Formula; Space group; Case; Method; Result; experiment
BeZnS2; P-4m2; uniaxial strain ∥ [001]: -3.6%, transverse dimensions constant; DFT-PBEsol; electron band mass 0.59 mₑ; -
sphalerite-type cadmium(II) telluride; -; +1.5% biaxial strain in (001), no Poisson relaxation; WC; theoretical minimum vertical band gap 0.497 eV; unstrained CdTe (cubic, F-43m): band gap 1.45 eV
YCu; Pm-3m; -; PET-OMAD-S (machine-learned potential); incompressibility 72 GPa; bulk modulus 70.5 GPa (single crystal, from single-crystal elastic constants)
GaBNP; P3m1; -; DFT-PBEsol; "elastic constant C13 50.47 GPa; elastic constant C33 440.5 GPa; elastic constant C44 84.67 GPa; Voigt-Reuss-Hill Poisson ratio ν_VRH 0.212; Vickers hardness (empirical model) 18.00 GPa; aggregate compressional wave velocity VP 8.561 km/s"; -
tetragonal LaC2; I4/mmm; +2.4% biaxial strain in the (001) plane; DFT-r2SCAN; perpendicular strain ε⊥ along the (001) normal -0.332 %; -
bcc molybdenum; -; under +1.5% shear between [001] and [110]; spline MEAM (force field); "strain energy 1.071 meV atom⁻¹; τ 1.444 GPa"; -
ThCr2Si2-type BaCu2S2; -; -; DFT-r2SCAN; "cell parameter a 3.888 angstrom; c 12.63 angstrom; volumetric mass density 5.713 g/cm³; average nearest-neighbour interatomic distance 2.565 angstrom"; a = 3.91 Å
GeSi3; Fmm2; +2% strain applied along the [100] axis; PET-OMat-S (machine-learned potential); "strain energy 4.030 meV atom⁻¹; uniaxial stress σ (positive in tension) 2.836 GPa"; -
Mg3PbSe4; P-43m; -; rev-vdW-DF2; E_f -0.94 eV/atom; -
TaPd2; Immm; -; DFT (LDA); mean atomic volume 14.9 A^3/atom; volume 15.36 Å³/atom (diffraction)
Nb2AlC MAX phase; P6_3/mmc; -; DFT-PBEsol; "volumetric mass density 6.518 g/cm³; average nearest-neighbour interatomic distance 2.340 angstrom; cell parameter a 3.090 angstrom; c 13.85 angstrom; mean distance between the aluminum site and the 6 closest atoms 2.856 angstrom"; density 6.34 g/cm³ (polycrystal), a = 3.1, c = 13.8 Å (MAX phase)
fluorite-type cobalt disilicide; -; uniaxial strain ∥ [001]: -3%, transverse dimensions constant; RPBE; theoretical band gap Eg 0.00 eV; -
LiMgAs; F-43m; pressurized to 20 GPa; MS2; directional harmonic mean hole mass ⟨1/mh*⟩⁻¹ 0.357 mₑ; -
half-Heusler TiPdGe; -; -; DFT-HSE06; theoretical minimum vertical band gap 2.057 eV; -
halite (common salt); -; -; PBE+D3(BJ); mean atomic volume 21.7 A^3/atom; volume 22.42 Å³/atom (295 K, diffraction)
berndtite (stannic sulfide); P-3m1; -; PBE+D3(BJ); "cell parameter a 3.673 angstrom; c 5.793 angstrom; volumetric mass density 4.486 g/cm³; average nearest-neighbour interatomic distance 2.586 angstrom; shortest bond length from S to its first coordination sphere 2.586 angstrom; longest S bond length in the first coordination shell 2.586 angstrom"; a = 3.645 Å (CdI2 type (C6)), density 4.5 g/cm³ (hexagonal)